Simulation summary

PBE+D3 gives CuAs2O4 (copper(II) metaarsenite) (space group P42/mbc) a mean atomic volume of 15.2 Å³ per atom. In experiments on it, the volume is 14.65 Å³/atom (diffraction).
HSE06+D3 gives CoCO3 (space group R-3c) (remark: D3 may have made this false; in its own antiferromagnetic order) a total magnetic moment per atom of 0.00 Bohr magnetons per atom.
r2SCAN+rVV10 gives YAg2 (space group I4/mmm) a mean atomic volume of 20.9 Å³ per atom.
HSE gives EuCdGeS4 (space group Ama2) a theoretical bandgap of 2.28 eV. Experimentally, it has a band gap of 2.5 eV (orthorhombic).
BLYP gives kagome CsTi3Bi5 a lattice constant a of 5.914 Å and a c-axis lattice parameter of 10.576 Å.
revTPSS predicts that rock salt sodium fluoride has a lattice constant a of 4.667 Å. Experiment gives it a = 4.629 Å (rock salt).
r²SCAN predicts that scheelite-type lead(II) tungstate (geometry: r2SCAN-rVV10) (remark: of the electrons alone, at long wavelengths) has a n of 2.16 and a birefringence δ of 0.0653. In experiments on it, the refractive index is 2.2 (single crystal, at 510 nm) and the size of the birefringence is 0.08 (stolzite, at 589 nm).
vdW-DF3-opt2 predicts that D022 tantalum trialuminide has a mean atomic volume of 15.7 Å³ per atom. As measured, it has a volume of 15.75 Å³/atom (293 K, diffraction).
HSE gives chalcopyrite silver aluminum ditelluride (geometry: r2SCAN-rVV10) a theoretical bandgap of 2.12 eV. Experimentally, it has a band gap of 2.27 eV.
G0W0 from r2SCAN predicts that Na2In2GeS6 (space group Cc) (geometry: r2SCAN-rVV10) has a theoretical Eg (direct) of 4.09 eV. Experimentally, it has a band gap of 3.17 eV (powder, 298 K, UV-vis diffuse reflectance).
PBEsol, harmonic, on the crystal relaxed again in that gives MgFe2O4 (space group Imma) (remark: without LO-TO splitting) a highest-frequency Γ mode without LO–TO splitting of 626 cm-1.
r2SCAN, corrected for spin-orbit coupling gives stannite copper cadmium tin selenide (space group I-42m) a ΔEf of -0.45 eV atom⁻¹.
B3LYP predicts that cotunnite-type calcium dihydride (space group Pnma) has a ΔEf of -0.69 eV atom⁻¹. In experiments on it, the formation enthalpy is -181.5 kJ/mol (single crystal, 298 K).
revPBE+D3 gives chalcopyrite AGS (remark: of the electrons alone, at long wavelengths) a n of 2.64 and a birefringence δ of 0.0796. Experimentally, it has a refractive index of 2.32 (chalcopyrite) and a size of the birefringence of 0.053 (single crystal, negative uniaxial).
RPBE predicts that rock salt vanadium(III) nitride has a lattice constant a of 4.153 Å. Experiment gives it a = 4.129 Å (fcc).
DFT-LDA gives B1 rubidium chloride an ε(0) of 4.9. Experiment gives it a static permittivity of 4.91 (single crystal, 298 K).